Calculated properties

Calculations on AlGa₃P₄ in P-43m (biaxially strained by -1.2% in the (001) plane) with GW (G0W0 from PBEsol) yield a calculated direct band gap of 1.964 eV.
Calculations on monoclinic nickel(II) tungstate (antiferromagnetic order between adjacent (001) planes) with DFT-PBEsol yield a calculated direct band gap of 0.804 eV. Experimentally, NiWO4 (P2/c) has a smallest direct gap of 3.0 eV (nanostructure, UV-Vis-NIR absorbance).
With TPSS, we obtain for pyrochlore cadmium pyrotantalate a calculated direct band gap of 2.654 eV.
With GLLB-SC, we obtain for SnSi₇C₈ in P3m1 (biaxially strained by +1.6% in the (0001) plane) a calculated direct band gap of 3.557 eV.
With PBE0, we obtain for In₈SeSTe₆ in Cmm2 (+2% uniaxial strain parallel to [001]) a calculated direct band gap of 1.188 eV.
Calculations on CdHgZn₂Se₄ in P3m1 (biaxially strained by +3% in the (0001) plane) with PBE0 yield a calculated direct band gap of 1.534 eV.
With PBE0, we obtain for Sn₃Si in P-4m2 (biaxially strained by -1.5% in the (100) plane) a calculated direct band gap of 0.548 eV.
With DFT-PBEsol, we obtain for 6H-carborundum (relaxed from P63mc polymorph 2) a calculated direct band gap of 3.028 eV. Experimentally, SiC (cubic, F-43m) has a smallest direct gap of 6.0 eV (300 K).
Calculations on hafnium titanate (HfTiO₄) in C2/m with DFT-PBEsol yield a calculated direct band gap of 2.975 eV.
Calculations on Y₂C₂N₄O in C2/c (biaxially strained by +1% in the (001) plane) with DFT-PBE yield a calculated direct band gap of 3.622 eV.
Calculations on In₃Ga₂Al₂As₇ in R3m (biaxially strained by -1% in the (0001) plane) with DFT (r2SCAN) yield a calculated direct band gap of 0.543 eV.
With HSE06@PBE, we obtain for In₄ClBr₃ in Cmmm a calculated direct band gap of 1.644 eV.